ordered SrZr0.5Ti0.5O3 (space group #123), at p = 15 GPa; GGA-PBE; volume 12.4 Å³ per atom
CsSbP2 (space group #227); LDA; volume 45.1 Å³ per atom
WNiAl3 (space group #107), at p = 2.5 GPa; SevenNet-l3i5 (machine-learned potential); volume 13.7 Å³ per atom
Ta2SbVO10 (space group #6), at p = 10 GPa; SevenNet-0+D3(BJ) (machine-learned potential); volume 11.4 Å³ per atom
ordered OsGe0.25Si0.75 (space group #146), (11-20) plane strained biaxially by -1.5%; MACE-MPA-0 (machine-learned potential); volume 13.6 Å³ per atom
ZrSiCSn (space group #25); PET-OMat-S (machine-learned potential); volume 18.8 Å³ per atom
Si2GeO6 (space group #5), (010) plane strained biaxially by +0.8%; rigid-ion Morse (force field); volume 14.0 Å³ per atom
zinc-blende gallium mononitride, (001) plane strained biaxially by +0.8%; GGA-PBEsol; volume 11.4 Å³ per atom [expt.: unstrained GaN (P63mc): volume 11.52 Å³/atom (diffraction)]